When unstrained SiO2 (P3221) is measured, the volume is 12.54 Å³/atom (diffraction). When monoclinic SiO2 (C2) ((001) plane strained biaxially by -1.5%) is calculated with DFT (PBE), the volume per atom is 17.2 Å3/atom. When HGaO2 (α, Pnma) is measured, the optical gap is 5.27 eV (direct allowed transition, sol-gel dip-coated film on quartz, UV-VIS absorption). When beta-HGaO2 ((001) plane strained biaxially by +1%) is calculated with HSE06@PBE, the calculated electronic band gap is 4.89 eV. When a sheet of GaN is calculated with GFN1-xTB (tight binding) (remark: without LO-TO splitting), the ω_max(Γ) is 542 cm-1. We ran DFT (PBE) on δ1-MoN and found that its density of states N(E) averaged over approximately EF ± 0.2 eV is 0.559 states/eV per atom and its average Fermi velocity is 6.146 10⁵ m/s. We ran DFT (PBEsol) on hexagonal InAlO3 (P63/mmc) ((0001) plane strained biaxially by +2%) and found that its volume per atom is 11.2 Å3/atom. In experiments on ZnSe0.5Te0.5 (alloy, F-43m) at ambient pressure, the band gap is 2.12 eV. We ran PW91 on trigonal Zn2SeTe (P3m1) (at p = 4 GPa) and found that its calculated electronic band gap is 0.80 eV. We ran MACE-MPA-0 (machine-learned potential) on hexagonal YAgO2 (P-6m2) (initial space group P-6m2) and found that its min. optical phonon freq. at Γ (imag. as negative) is 63.67 cm-1. When cubic AuBr (Fm-3m) is calculated with r2SCAN+SOC, the density of states N(E) averaged over approximately EF ± 0.2 eV is 0.338 states/eV per atom and the average Fermi velocity is 4.126 10⁵ m/s. We ran DFT (PBE) on orthorhombic NbWO5 (Pmmm) and found that its calculated density is 6.145 g/cc, its average nearest-neighbor distance ⟨dNN⟩ is 1.927 Å, its a-axis lattice constant is 3.848 Å, its b is 3.882 Å, its c lattice constant is 12.90 Å and its average nearest-neighbor distance at the 2-coordinate Nb site is 1.912 Å. We ran DFT (PBE) on cubic CaLaTi2O6 (Fm-3m) (at p = 3 GPa) and found that its volume per atom is 11.9 Å3/atom. When trigonal Cs4Au6S5 (P31m) (ε_[0001] = +1%, uniaxial) is calculated with DFT (PBEsol), the min. optical phonon freq. at Γ (imag. as negative) is 21.13 cm-1, the mean electronic dielectric constant ε∞ is 4.584, the static refractive index n(0) averaged over directions is 2.141 and the ne − no is -0.282. When tetragonal TlNb4O5F (P4/mmm) is calculated with DFT-LDA, the calculated electronic band gap is 0.00 eV.